DFT results

* HgBe3S4 (P3m1, #156): SevenNet-0 (machine-learned potential) bulk modulus K 68 GPa
* Ti2MoNbRu4 (Pmmm, #47): DFT (PBE) bulk modulus K 234 GPa
* Zn3SeTe2 (I-4m2, #119): DFT (PBE) bulk modulus K 44 GPa
* rock-salt sodium fluoride: DFT (LDA) bulk modulus K 61 GPa [experimental value: bulk modulus = 45.7 GPa]
* IrRhNiAl3 (P3m1, #156): SevenNet-0 (machine-learned potential) bulk modulus K 190 GPa
* Pt (platinum) (Fm-3m, #225): DFT (LDA) bulk modulus K 307 GPa [experimental value: bulk modulus = 279 GPa]
* HfPtSi (F-43m, #216): DFT (r2SCAN) bulk modulus K 177 GPa
* Ga5NP3As (Imm2, #44): DFT (r2SCAN) bulk modulus K 96 GPa
* SnSe2 (P63mc), on the lattice of SnS2: DFT (LDA) bulk modulus K 83 GPa
* silicon-XII: spline MEAM (force field) (remark: doubtful: this method may have relaxed the cell to another structure than the given one) bulk modulus K 213 GPa [experimental value: bulk modulus = 108 GPa (Si-XII (r8), pressure derivative fixed at 5, compression)]
* NbN (niobium nitride) (I41md, #109): PET-OMat-S (machine-learned potential) bulk modulus K 312 GPa [experimental value: NbN (hexagonal epsilon-NbN, P63/mmc): bulk modulus = 373.3 GPa (ceramic, 300 K, ultrasonic interferometry)]
* rock-salt strontium selenide: DFT (PBE) bulk modulus K 41 GPa [experimental value: bulk modulus = 45.2 GPa (powder)]
* Sr4ICl7 (Pm): DFT (LDA) bulk modulus K 46 GPa
* alpha-zirconium nitride iodide (Pmmn, #59): MACE-MPA-0+D3(BJ) (machine-learned potential) bulk modulus K 62 GPa
* SiSn (R-3m, #166): GFN1-xTB (tight binding) bulk modulus K 69 GPa
* bcc niobium: DFT (r2SCAN) bulk modulus K 173 GPa [experimental value: bulk modulus = 170.2 GPa (298 K, isothermal)]
* In2AlP2As (P3m1, #156): MACE-MPA-0 (machine-learned potential) bulk modulus K 72 GPa
* RuPtPd2Si4 (Pm, #6): PET-OMat-S (machine-learned potential) bulk modulus K 159 GPa
* SnSi4C5 (P3m1, #156): GFN1-xTB (tight binding) bulk modulus K 199 GPa
* IrNi5Cu2Al8 (Cmmm, #65): SevenNet-l3i5 (machine-learned potential) bulk modulus K 157 GPa
* GaAlAsSb (R3m): PET-OMat-S (machine-learned potential) bulk modulus K 55 GPa
* Pb6S5Se (P-3m1, #164): PET-OMat-S (machine-learned potential) bulk modulus K 48 GPa
* Ge11Si (P3m1): GFN1-xTB (tight binding) bulk modulus K 70 GPa
* MgMnTe2 (P3m1, #156): DFT (PBEsol) (remark: not the ground state) bulk modulus K 41 GPa
* KRbH2 (P4/mmm, #123): DFT (PBE) bulk modulus K 14 GPa
* MnFe3 (Pm-3m): PET-OMat-S (machine-learned potential) bulk modulus K 51 GPa
* half-Heusler MgAuSn (F-43m): DFT (PBE) bulk modulus K 67 GPa
* RbI (rubidium iodide) (Pm-3m, #221), in the CsI lattice: DFT (PBE) bulk modulus K 6 GPa [experimental value: unstrained RbI (Fm-3m): bulk modulus = 10.8 GPa (298 K, compressibility)]
* Cd3Hg2S2Te3 (Cm, #8): PET-OMat-S (machine-learned potential) bulk modulus K 39 GPa
* Ga2Al3P4As (R3m, #160): DFT (PBEsol) bulk modulus K 83 GPa
* MgZnO2 (Pmn21, #31): DFT (LDA) bulk modulus K 144 GPa
* Zn2GaSc3O8 (R-3m, #166): DFT (PBEsol) bulk modulus K 165 GPa